DFT results

Mn2CoPt (P4/mmm, no. 123) by r2SCAN -> electronic density of states near the Fermi level (within about 0.2 eV) 0.621 states/eV per atom, electron spin polarization in an energy window around E_F -16.12 %, maximum spin magnetic moment on a single atom 3.682 μ_B
In2AlTeSe2 (Cm), -3% biaxial strain in the (001) plane by HSE06+D3 -> average volume per atom 29.3 Å3/atom
NiCuGaAl (F-43m, no. 216) by PET-OMat-S (machine-learned potential) (remark: without LO-TO splitting) -> highest phonon wavenumber at q = 0 (without LO–TO splitting) 272 cm-1
ordered W0.5Mo0.5S1.5Se0.5, sheet by HISS -> calculated lowest direct band-gap energy E_dir 2.232 eV, m_h* (harmonic average over directions) 0.400 m₀
LiZrNiIn (P4222, no. 93) by MACE-MPA-0 (machine-learned potential) -> average volume per atom 16.9 Å3/atom
TlInAl2Po4 (P4/mcc, no. 124) by HSE06 -> theoretical density 7.540 g/cm3, ⟨d_NN⟩ 2.924 Å, lattice constant a 8.757 Å, c-axis length 6.945 Å
PbLa2Nb2O9 (I4/mmm, no. 139) by rMS-RPBEl (remark: doubtful: it includes the strain energy of another functional's geometry) -> heat of formation -2.62 eV atom⁻¹
Ir2Ni4Al2C (P4/mmm, no. 123) by PBEsol -> electronic density of states near the Fermi level (within about 0.2 eV) 0.243 states/eV per atom
ordered PbMg0.5Zn0.5Se2 (Pm, no. 6) by r2SCAN -> theoretical density 5.505 g/cm3, ⟨d_NN⟩ 2.585 Å, lattice constant a 6.534 Å, unit-cell edge length b 4.168 Å, c-axis length 9.083 Å, β angle of the conventional unit cell 90.57 deg
Rb2MgZnF6 (Fm-3m), on the lattice of Rb2MgCdF6 by HSE06 -> calculated lowest direct band-gap energy E_dir 7.483 eV
hafnium silicate (I41/amd, no. 141), uniaxially strained by +1% along [001], zero transverse strain by HSE06+BSE -> E_B of the lowest-lying direct exciton 1.005 eV, spectral position of the lowest-energy bright exciton 6.572 eV, n(589 nm) with excitonic effects 2.022
1T-tungsten disulfide by GFN1-xTB (tight binding) -> average volume per atom 16.2 Å3/atom; vs experimental value: WS2 (R3m): volume = 17.74 Å³/atom (diffraction)
Hf2MnPt9 (P4/mmm, no. 123) by SevenNet-l3i5 (machine-learned potential) (remark: without LO-TO splitting) -> highest phonon wavenumber at q = 0 (without LO–TO splitting) 202 cm-1
MgCrSi4O10 (P4/ncc) by vdW-DF-cx -> magnetization M 0.25 μB/atom
C6H5N3OS (P21), at 2 GPa by r²SCAN+D3(BJ) -> maximum distance from S to its first-shell neighbors 1.712 Å, volumetric strain -9.218 %
CaTi2O4 (Cmcm, no. 63), under biaxial strain of -0.5% in the (001) plane by PBEsol+DMFT -> max. long-lived d moment (PM state) 0.228 μ_B, largest instantaneous d-shell moment m_inst 1.337 μ_B, quasi-particle mass in units of the bare band mass 1.449
TlHgBr3 (Pm-3m, no. 221) by PET-OMAD-S (machine-learned potential) -> average volume per atom 32.5 Å3/atom
C26H12Br4GaS14 (P21/m, no. 11) by r²SCAN+D3(BJ) -> lattice constant a 7.008 Å, unit-cell edge length b 35.23 Å, c-axis length 7.615 Å, theoretical density 2.138 g/cm3, ⟨d_NN⟩ 1.424 Å, β angle of the conventional unit cell 106.2 deg; vs experimental value: a = 7.073, b = 35.602, c = 7.661 Å (single crystal, 298.1 K, single-crystal X-ray diffraction, on the paper's own axes)
ordered Sc0.4In0.2Ga0.4N (I4mm, no. 107) by r2SCAN -> average volume per atom 11.0 Å3/atom
NbZr3Se5Te3 (P3m1, no. 156) by r²SCAN+D3(BJ) -> electronic density of states near the Fermi level (within about 0.4 eV) 0.406 states/eV per atom
NaTlGeF6 (F-43m, no. 216) by HSE06@PBE -> calculated lowest direct band-gap energy E_dir 6.464 eV
CeNiMg (P-62m, no. 189) by HSE06 -> average volume per atom 19.8 Å3/atom
ordered K0.5Na0.5TaO3 (Amm2, no. 38), under biaxial strain of +1.5% in the (100) plane by PBEsol -> average volume per atom 12.8 Å3/atom
Ni2CuAl4 (R-3m, no. 166) by vdW-DF -> electronic density of states near the Fermi level (within about 0.2 eV) 0.343 states/eV per atom
ErAuCu4 (F-43m, no. 216) by r2SCAN -> heat of formation -0.40 eV atom⁻¹
MnPt5Ga4 (P4/mmm, no. 123) by r2SCAN -> average volume per atom 14.9 Å3/atom
Co2Pt2PdMn2Ni (C2/m) by PBEsol -> longitudinal wave velocity of the polycrystalline aggregate 5.121 km s⁻¹, polycrystalline transverse sound velocity 2.861 km s⁻¹, Debye temperature derived from elastic moduli 406.1 K
Ca3Ag2Ga (P4/mmm, no. 123), under biaxial strain of +1% in the (100) plane by OFR2 -> calculated bandgap energy 0.00 eV
Y3ScPt4Ag4 (Cm, no. 8), uniaxially strained by +3.6% along [100], zero transverse strain by r2SCAN -> electronic density of states near the Fermi level (within about 0.4 eV) 0.456 states/eV per atom, E_strained − E_unstrained 12.57 meV per atom, uniaxial stress σ (positive in tension) 5.337 GPa
ordered Cs0.5K0.5Te0.5Se0.5 (P3m1, no. 156), uniaxially strained by +2.4% along [11-20], zero transverse strain by SCAN -> m_h* (harmonic average over directions) 1.886 m₀
FeCo9Ni2 (P3m1) by HSE06 -> average volume per atom 11.9 Å3/atom
ordered GeAs0.5P0.5 (Amm2, no. 38) by PBEsol -> calculated bandgap energy 0.00 eV